| Crystal | Symmetry | Case | expt. | Functional | Volume [Å3/atom] |
|---|---|---|---|---|---|
| trigonal ZnB4N4 | P-3m1, #164 | - | - | r2SCAN+rVV10 | 9.7 |
| rhombohedral Hf2B2N | R-3m, #166 | - | - | PBEsol | 10.4 |
| rhombohedral ordered SnSe0.75S0.25 | R-3m, #166 | - | - | r2SCAN+rVV10 | 28.1 |
| Ag2BeSiS4 | I-42m | - | - | HSE06 | 19.2 |
| orthorhombic Ba3PdO4 | Cmcm, #63 | - | - | r2SCAN+rVV10 | 19.1 |
| tetragonal Cu2BeGe2Si3As8 | P-4, #81 | - | - | HSE06 | 20.7 |
| tetragonal LiNiAsO4 | P4122, #91 | - | - | r2SCAN+U | 9.7 |
| Mg2Hg | R-3m | - | Mg2Hg (Pnma): volume 21.05 Å³/atom (diffraction) | r2SCAN | 22.2 |
| Ba2HgPdO4 | P4/mmm | - | - | r2SCAN+rVV10 | 19.1 |
| Sc3O | P6322 | - | - | r2SCAN | 17.8 |
| tetragonal MoRe4Si3 | I4/mcm, #140 | - | - | PBEsol | 13.5 |
| ScTiSbO6 | P312 | - | - | r2SCAN | 11.4 |
| Heusler Co2TaAl | - | - | - | r2SCAN | 13.0 |
| tetragonal YSiF | P4/nmm, #129 | - | - | r2SCAN | 17.9 |
| triclinic Ni13O20 | P-1, #2 | - | - | r2SCAN+U | 9.2 |
| pyrite-type magnesium ditelluride | - | - | volume 28.89 Å³/atom (diffraction) | r2SCAN+rVV10 | 29.2 |
| hexagonal ordered In0.5Ga0.5Se | P-6m2, #187 | - | - | r2SCAN+rVV10 | 27.0 |
| orthorhombic La2AcRhO7 | Cmcm, #63 | - | - | r2SCAN | 14.8 |
| monoclinic strontium chromate | P21/c, #14 | - | volume 14.26 Å³/atom (diffraction) | r2SCAN | 14.3 |
| monoclinic ordered HfSe1.5S1.5 | Pm, #6 | - | - | HSE06+D3 | 21.3 |
| rhombohedral CsMo2O6 | R3m, #160 | no spin | - | r2SCAN+rVV10 | 15.2 |
| Sr2AuSi3 | Fddd | - | - | r2SCAN | 23.6 |
| monoclinic NdBiHf2O7 | Cc, #9 | - | - | r2SCAN | 14.3 |
| rutile niobium dioxide | - | - | NbO2 (I41/a): volume 11.71 Å³/atom (diffraction) | r2SCAN | 11.8 |